DFT results

When NiZn$_{5}$O$_{6}$ [P3m1, no. 156] ((0001)-plane biaxial strain: -1%) is calculated with rigid-ion Morse (force field), the atomic volume is 12 Å^3/atom. When TaNbN$_{2}$ [P$\bar{6}$m2, no. 187] is calculated with PET-MAD-S 1.6 (machine-learned potential), the atomic volume is 11 Å^3/atom. We ran DFT-LDA on cubic double perovskite Sr$_{2}$MgWO$_{6}$ and found that its calculated direct band gap is 2.921 eV. As measured, Sr2MgWO6 (I4/m) has an optical gap of 3.6 eV (onset of absorption, approximate). We ran r²SCAN on TiTaSi$_{4}$ [F222, no. 22] (+3% [100] uniaxial strain) and found that its density of states within about 0.2 eV of the Fermi energy is 0.237 states/eV per atom, its total energy per atom referenced to zero strain is 13.63 meV/atom and its uniaxial stress (tension positive) is 9.920 GPa. When the niobium tungsten telluride NbWTe4 [P-6m2, no. 187] ([1-100] axis strained uniaxially by +2%) is calculated with rev-vdW-DF2, the atomic volume is 26 Å^3/atom. When lacunar spinel Mo$_{4}$AlS$_{8}$ [F$\bar{4}$3m, no. 216] ((001)-plane biaxial strain: +1.5%) is calculated with HSE, the largest local magnetic moment (spin contribution) is 0.246 Bohr magnetons. We ran MACE-MPA-0 (machine-learned potential) on TiSiO$_{4}$ [Pmma, no. 51] and found that its atomic volume is 21 Å^3/atom. When Pb$_{2}$SSe [R$\bar{3}$m, no. 166] is calculated with GGA-PBEsol, the atomic volume is 27 Å^3/atom. We ran LDA+U on Cd$_{4}$MnS$_{5}$ [R3m, no. 160] and found that its net magnetic moment μ is 0.5 μB per atom. When Pt$_{6}$SbP [I4mm, no. 107] is calculated with GGA-PBE, the E$_{f}$ is -0.1 eV/atom. We ran HSE06@PBE on KCsClI [P4/mmm] and found that its calculated direct band gap is 4.941 eV. We ran MACE-MPA-0 (machine-learned potential) on In$_{6}$SbAs$_{5}$ [P3m1, no. 156] (remark: without LO-TO splitting) and found that its highest phonon wavenumber at q = 0 (without LO–TO splitting) is 209 1/cm. When NiAuSn$_{8}$ [C222, no. 21] is calculated with MACE-MPA-0 (machine-learned potential) (remark: without LO-TO splitting), the highest phonon wavenumber at q = 0 (without LO–TO splitting) is 159 1/cm. We ran GGA-PBE on TaW$_{2}$ [Fmmm, no. 69] ((001)-plane biaxial strain: +1.5%) and found that its maximum distance from Ta to its first-shell neighbors is 2.837 Å and its ε$_{⊥}$ (normal to the (001) plane) is -1.423 %. When ZrAg$_{2}$ [I4/mmm, no. 139] is calculated with GGA-PBE, the density of states within about 0.2 eV of the Fermi energy is 0.573 states/eV per atom and the avg. Fermi velocity v$_{F}$ is 2.482 10⁵ m/s. We ran GGA-PBEsol on GeSn7 [P-43m] (+1.6% uniaxial strain along [110]) and found that its atomic volume is 33 Å^3/atom. When ScAlO3 [R3] is calculated with SevenNet-0 (machine-learned potential), the atomic volume is 11 Å^3/atom. As measured, ScAlO3 (Pnma) has a volume of 9.30 Å³/atom (283 K, diffraction). When a nanosheet of NbWReS$_{6}$ (biaxial strain ε$_{∥}$ = +3.6%) is calculated with GGA-PBE, the hole eff. mass (directional harmonic avg.) is 2.096 m_e, the total energy per atom referenced to zero strain is 35.88 meV/atom and the average in-plane stress (tensile positive) is 5.135 N/m. We ran GGA-PBEsol on Ga$_{2}$AlN$_{3}$ [P3m1, no. 156] ((11$\bar{2}$0)-plane biaxial strain: +2%) and found that its ε$_{⊥}$ (normal to the (11$\bar{2}$0) plane) is -1.134 %. We ran r²SCAN on MgZn$_{5}$O$_{6}$ [P31m, no. 157] ((10$\bar{1}$0)-plane biaxial strain: +2%) and found that its calculated band-gap energy is 1.5 eV. When cubic perovskite LaAlO$_{3}$ is calculated with r²SCAN, the atomic volume is 11 Å^3/atom. In experiments on LaAlO3 (Pm-3m), the volume is 11.08 Å³/atom (diffraction). When TiTaCo3Al3 [Pmm2] (at 4.5 GPa) is calculated with GGA-PBEsol, the density of states within about 0.2 eV of the Fermi energy is 0.899 states/eV per atom. When SmLaFe2Sn4 [Cmcm] is calculated with GGA-PBE, the unit-cell edge length a is 4.517 Å, the unit-cell parameter b is 17.37 Å and the unit-cell parameter c is 9.697 Å. We ran GGA-PBEsol on RuNi$_{3}$Ge$_{2}$Si$_{2}$ [Pm, no. 6] ((001)-plane biaxial strain: -2%) and found that its calculated band-gap energy is 0.0 eV. When ZrTi3O8 [Cmmm] (-2.4% biaxial strain in the (010) plane, other dimensions held) is calculated with GGA-PBE, the calculated direct band gap is 2.119 eV. When MgCdZn2Te4 [Cm] (+2.25% biaxial strain in the (001) plane) is calculated with PBE0@PBE, the calculated direct band gap is 2.404 eV. We ran RPBE on Ba$_{2}$ScTaO$_{6}$ [Pmm2, no. 25] (remark: doubtful) and found that its hole eff. mass (directional harmonic avg.) is 1.625 m_e. When MnHgS$_{2}$ [P3m1, no. 156] is calculated with MACE-MPA-0 (machine-learned potential) (remark: not the ground state), the atomic volume is 25 Å^3/atom. When HfZr$_{3}$O$_{8}$ [Pmm2, no. 25] ((010)-plane biaxial strain: +0.5%) is calculated with SevenNet-l3i5 (machine-learned potential), the total energy per atom referenced to zero strain is 0.405 meV/atom and the average of the two in-plane principal stresses (tension taken as positive) is 1.095 GPa. We ran GGA-PBE on Pb$_{4}$SnSeTe$_{4}$ [Imm2, no. 44] (+1.2% [001] uniaxial strain) and found that its atomic volume is 34 Å^3/atom. We ran MACE-MPA-0 (machine-learned potential) on TaMoN$_{2}$ [Imm2, no. 44] and found that its E$_{f}$ is -0.7 eV/atom. When BaCu [P6$_{3}$/mmc, no. 194] (+3.6% (11$\bar{2}$0) biaxial strain, out-of-plane dimension fixed) is calculated with GGA-PBE, the density of states within about 0.2 eV of the Fermi energy is 0.718 states/eV per atom, the total energy per atom referenced to zero strain is 10.51 meV/atom and the average of the two in-plane principal stresses (tension taken as positive) is 1.171 GPa.